Simulation summary

| formula | symmetry | experiment | functional | remark | result |
|---|---|---|---|---|---|
| Mg3VS4 | R-3m | - | r2SCAN+rVV10 | - | largest atomic magnetic moment 2.31 μB; spontaneous magnetization 0.00 T; energy advantage of parallel spin alignment over the best alternative arrangement -280 meV per magnetic atom |
| GaFePt2 | P21 | - | DFT (r2SCAN) | - | largest atomic magnetic moment 3.43 μB; spontaneous magnetization 0.00 T; unsigned degree of spin polarisation at EF 0.00 %; energy advantage of parallel spin alignment over the best alternative arrangement -45 meV per magnetic atom |
| Sr2Rh3 | Cmce | - | DFT (r2SCAN) | the magnetic order is undecided | largest atomic magnetic moment 0.16 μB; spontaneous magnetization 0.03 T; unsigned degree of spin polarisation at EF 20 %; energy advantage of parallel spin alignment over the best alternative arrangement 0.0 meV per magnetic atom |
| Al6Co8Sr2LiSi2 | P4/mmm | - | DFT (r2SCAN) | - | largest atomic magnetic moment 0.53 μB; spontaneous magnetization 0.00 T; unsigned degree of spin polarisation at EF 0.00 %; energy advantage of parallel spin alignment over the best alternative arrangement -6 meV per magnetic atom |
| Ir2Sr3O7 | P2/c | Ir2Sr3O7 (bilayer Ruddlesden-Popper, Ccce): ordered moment = 0.35 μB (single crystal, for Ir, single-crystal neutron diffraction) | DFT (r2SCAN) | - | largest atomic magnetic moment 0.35 μB; spontaneous magnetization 0.00 T; energy advantage of parallel spin alignment over the best alternative arrangement -3 meV per magnetic atom |
| 1T-NiLi2O2 | - | - | r2SCAN+U | - | largest atomic magnetic moment 1.69 μB; spontaneous magnetization 0.00 T; energy advantage of parallel spin alignment over the best alternative arrangement -1 meV per magnetic atom |
| Al3NiZr2 | R-3m | - | DFT (r2SCAN) | - | largest atomic magnetic moment 0.43 μB; spontaneous magnetization 0.00 T; unsigned degree of spin polarisation at EF 0.00 %; energy advantage of parallel spin alignment over the best alternative arrangement -10 meV per magnetic atom |
| UAgRbTeS2 | Cmcm | - | r2SCAN+rVV10 | the magnetic order is undecided | largest atomic magnetic moment 1.97 μB; spontaneous magnetization 0.13 T; energy advantage of parallel spin alignment over the best alternative arrangement 0.0 meV per magnetic atom |
| TaV2O6 | P42/mnm | - | DFT (r2SCAN) | - | largest atomic magnetic moment 1.20 μB; spontaneous magnetization 0.37 T; unsigned degree of spin polarisation at EF 100 %; energy advantage of parallel spin alignment over the best alternative arrangement 33 meV per magnetic atom |
| ZnCu16Sr7O24 | P1 | - | r2SCAN+U | - | largest atomic magnetic moment 0.61 μB; spontaneous magnetization 0.00 T; energy advantage of parallel spin alignment over the best alternative arrangement -157 meV per magnetic atom |
| In3Hf2Sc3 | P63/mcm | - | DFT (r2SCAN) | the magnetic order is undecided | largest atomic magnetic moment 0.20 μB; spontaneous magnetization 0.00 T; unsigned degree of spin polarisation at EF 0.00 %; energy advantage of parallel spin alignment over the best alternative arrangement -1 meV per magnetic atom |
| CoCu11Sr3RbO16 | Cm | - | hybrid DFT (HSE06) | the magnetic order is undecided | largest atomic magnetic moment 1.69 μB; spontaneous magnetization 0.03 T |
| praseodymium cuprate (Pr2CuO4) | Cmce | Pr2CuO4 (I4/mmm): ordered moment = 0.45 μB (single crystal, for Cu, 20 K, single-crystal neutron diffraction) | DFT (r2SCAN) | 4f moments left out | largest atomic magnetic moment 0.51 μB; spontaneous magnetization 0.00 T; energy advantage of parallel spin alignment over the best alternative arrangement -102 meV per magnetic atom |
| Al3Y5Li | P63/mcm | - | DFT (r2SCAN) | the magnetic order is undecided | largest atomic magnetic moment 0.07 μB; spontaneous magnetization 0.03 T; unsigned degree of spin polarisation at EF 48 %; energy advantage of parallel spin alignment over the best alternative arrangement 1 meV per magnetic atom |
| V2MnO7 | R-3 | - | r2SCAN+U | - | largest atomic magnetic moment 2.55 μB; spontaneous magnetization 0.00 T; energy advantage of parallel spin alignment over the best alternative arrangement -1 meV per magnetic atom |
| Au3CuPa2 | Fmmm | - | DFT (r2SCAN) | the magnetic order is undecided | largest atomic magnetic moment 0.84 μB |
| YCeN2 | R-3m | - | DFT (r2SCAN) | the magnetic order is undecided | largest atomic magnetic moment 0.56 μB; spontaneous magnetization 0.12 T; unsigned degree of spin polarisation at EF 56 %; energy advantage of parallel spin alignment over the best alternative arrangement 1 meV per magnetic atom |
| Ni3Fe | C2/m | Ni3Fe (Cu3Au type, Pm-3m): ordered moment = 2.97 μB (for Fe, ordered, neutron diffraction); Ni3Fe (Pm-3m): saturation magnetisation = 1.265 T (300 K) | DFT (r2SCAN) | - | largest atomic magnetic moment 3.15 μB; spontaneous magnetization 1.40 T; unsigned degree of spin polarisation at EF 51 %; energy advantage of parallel spin alignment over the best alternative arrangement 50 meV per magnetic atom |
| InTcFe2 | P4/nmm | - | DFT (r2SCAN) | the magnetic order is undecided | largest atomic magnetic moment 2.78 μB; spontaneous magnetization 0.91 T; unsigned degree of spin polarisation at EF 2 %; energy advantage of parallel spin alignment over the best alternative arrangement 3 meV per magnetic atom |
| CoCaGe | P4/nmm | - | DFT (r2SCAN) | - | largest atomic magnetic moment 1.30 μB; spontaneous magnetization 0.00 T; unsigned degree of spin polarisation at EF 0.00 %; energy advantage of parallel spin alignment over the best alternative arrangement -52.4 meV per magnetic atom |
| Ni4TiGeRe4Te2O28 | P312 | - | r2SCAN+U+rVV10 | - | largest atomic magnetic moment 1.72 μB; spontaneous magnetization 0.00 T; energy advantage of parallel spin alignment over the best alternative arrangement -2 meV per magnetic atom |
| Y3IrC | Cmcm | - | DFT (r2SCAN) | the magnetic order is undecided | largest atomic magnetic moment 0.05 μB; spontaneous magnetization 0.03 T; unsigned degree of spin polarisation at EF 9 % |
| SrMnTeO6 | P312 | - | DFT (r2SCAN) | - | largest atomic magnetic moment 2.50 μB; spontaneous magnetization 0.00 T; energy advantage of parallel spin alignment over the best alternative arrangement -3 meV per magnetic atom |
| Nb3C2O2 | P-3m1 | - | DFT (r2SCAN) | the magnetic order is undecided | largest atomic magnetic moment 0.14 μB; spontaneous magnetization 0.09 T; unsigned degree of spin polarisation at EF 67 %; energy advantage of parallel spin alignment over the best alternative arrangement -0.4 meV per magnetic atom |
| NiCo2 | P-3m1 | - | DFT (r2SCAN) | - | largest atomic magnetic moment 1.93 μB; spontaneous magnetization 1.57 T; unsigned degree of spin polarisation at EF 59 %; energy advantage of parallel spin alignment over the best alternative arrangement 15 meV per magnetic atom |
| Fe5Nb4Si3 | R-3m | - | DFT (r2SCAN) | - | largest atomic magnetic moment 2.27 μB; spontaneous magnetization 0.00 T; unsigned degree of spin polarisation at EF 0.00 %; energy advantage of parallel spin alignment over the best alternative arrangement -43.2 meV per magnetic atom |
| Ce2SrO4 | Pnma | - | DFT (r2SCAN) | the magnetic order is undecided | largest atomic magnetic moment 0.92 μB; spontaneous magnetization 0.21 T; energy advantage of parallel spin alignment over the best alternative arrangement 1 meV per magnetic atom |
| IrLa2O6 | P21/c | - | DFT (r2SCAN) | - | largest atomic magnetic moment 1.11 μB; spontaneous magnetization 0.00 T; energy advantage of parallel spin alignment over the best alternative arrangement -21 meV per magnetic atom |
| FeLaSi | P4/nmm | - | DFT (r2SCAN) | - | largest atomic magnetic moment 2.42 μB; spontaneous magnetization 0.00 T; unsigned degree of spin polarisation at EF 0.00 %; energy advantage of parallel spin alignment over the best alternative arrangement -152 meV per magnetic atom |
| L12-ordered IrMn3 | - | ordered moment = 2.6 μB (L12 (AuCu3 type), for Mn) | DFT (r2SCAN) | - | largest atomic magnetic moment 3.75 μB; spontaneous magnetization 0.78 T; unsigned degree of spin polarisation at EF 36 %; energy advantage of parallel spin alignment over the best alternative arrangement -396 meV per magnetic atom |
| Mo11CoBa12O48 | C2 | - | r2SCAN+U | the magnetic order is undecided | largest atomic magnetic moment 0.53 μB; spontaneous magnetization 0.01 T; energy advantage of parallel spin alignment over the best alternative arrangement 0.0 meV per magnetic atom |
| ZnTi3Zr3Sb | R3 | - | r2SCAN+rVV10 | the magnetic order is undecided | largest atomic magnetic moment 0.72 μB; spontaneous magnetization 0.06 T; unsigned degree of spin polarisation at EF 9 %; energy advantage of parallel spin alignment over the best alternative arrangement -8 meV per magnetic atom |